Calculated properties

According to r2SCAN, TiCoGe in P-62m has a largest local moment of 1.17 μB, a volume magnetization μ_0M of 0.00 T, an absolute spin polarisation at the Fermi level of 0.0 % and an energy of the lowest non-ferromagnetic order relative to the ferromagnetic state of -81 meV per magnetic atom. According to r2SCAN, MnCoGa2 in I4/mmm (remark: the magnetic order is undecided) has a largest local moment of 3.54 μB, a volume magnetization μ_0M of 0.00 T, an absolute spin polarisation at the Fermi level of 0.0 % and an energy of the lowest non-ferromagnetic order relative to the ferromagnetic state of -3 meV per magnetic atom. In the lab, MnCoGa2 (Fm-3m) shows a saturation moment per atom of 0.335 μB (5 K, magnetometry). According to r2SCAN, TiTcAl6 in P4/mmm (remark: the magnetic order is undecided) has a largest local moment of 0.90 μB, a volume magnetization μ_0M of 0.00 T, an absolute spin polarisation at the Fermi level of 0.0 % and an energy of the lowest non-ferromagnetic order relative to the ferromagnetic state of -1 meV per magnetic atom. According to r2SCAN, TlCrGeS4 in P2/m has a largest local moment of 2.68 μB, a volume magnetization μ_0M of 0.00 T and an energy of the lowest non-ferromagnetic order relative to the ferromagnetic state of -36 meV per magnetic atom. At the r2SCAN level, Ca9P in P-3m1 shows a largest local moment of 0.06 μB, a volume magnetization μ_0M of 0.03 T and an absolute spin polarisation at the Fermi level of 8 %. At the r2SCAN+rVV10 level, RbPt in Cmcm (remark: the magnetic order is undecided) shows a largest local moment of 0.12 μB, a volume magnetization μ_0M of 0.02 T, an absolute spin polarisation at the Fermi level of 30 % and an energy of the lowest non-ferromagnetic order relative to the ferromagnetic state of 2.8 meV per magnetic atom. According to r2SCAN+rVV10, TaS2 in P3m1 has a largest local moment of 0.29 μB, a volume magnetization μ_0M of 0.00 T, an absolute spin polarisation at the Fermi level of 0.0 % and an energy of the lowest non-ferromagnetic order relative to the ferromagnetic state of -25 meV per magnetic atom. According to r2SCAN, TlFe3Te3 in P21/m has a largest local moment of 2.57 μB and a volume magnetization μ_0M of 0.36 T. At the r2SCAN level, Th4Ge3 in R-3m (remark: the magnetic order is undecided) shows a largest local moment of 0.24 μB, a volume magnetization μ_0M of 0.00 T, an absolute spin polarisation at the Fermi level of 0.0 % and an energy of the lowest non-ferromagnetic order relative to the ferromagnetic state of -1 meV per magnetic atom. According to r2SCAN+U, Li2MnF4 in I4/mmm has a largest local moment of 4.19 μB, a volume magnetization μ_0M of 0.00 T and an energy of the lowest non-ferromagnetic order relative to the ferromagnetic state of -26.4 meV per magnetic atom. At the r2SCAN level, antiperovskite Ce3AlN in Pm-3m (remark: the magnetic order is undecided) shows a largest local moment of 0.77 μB, a volume magnetization μ_0M of 0.26 T, an absolute spin polarisation at the Fermi level of 58 % and an energy of the lowest non-ferromagnetic order relative to the ferromagnetic state of 0.0 meV per magnetic atom. According to rev-vdW-DF2, Ca3Cu2O5 in Immm has a largest local moment of 0.23 μB, a volume magnetization μ_0M of 0.00 T and an energy of the lowest non-ferromagnetic order relative to the ferromagnetic state of -5 meV per magnetic atom. At the r2SCAN level, LuCrB4 in Pbam shows a largest local moment of 1.52 μB, a volume magnetization μ_0M of 0.00 T, an absolute spin polarisation at the Fermi level of 0.0 % and an energy of the lowest non-ferromagnetic order relative to the ferromagnetic state of -194 meV per magnetic atom. According to r2SCAN+rVV10, NaMnP in P4/nmm has a largest local moment of 3.73 μB, a volume magnetization μ_0M of 0.00 T and an energy of the lowest non-ferromagnetic order relative to the ferromagnetic state of -546 meV per magnetic atom. Experiment gives it an ordered moment of 3.65 μB (PbFCl type, for Mn, extrapolated to 0 K). According to r2SCAN, Sr3Rh2Ge2 in I4/mmm has a largest local moment of 0.09 μB, a volume magnetization μ_0M of 0.04 T, an absolute spin polarisation at the Fermi level of 19 % and an energy of the lowest non-ferromagnetic order relative to the ferromagnetic state of 25 meV per magnetic atom. At the r2SCAN level, Sc3HgC in Pm-3m shows a largest local moment of 0.08 μB, a volume magnetization μ_0M of 0.08 T, an absolute spin polarisation at the Fermi level of 58 % and an energy of the lowest non-ferromagnetic order relative to the ferromagnetic state of 5 meV per magnetic atom.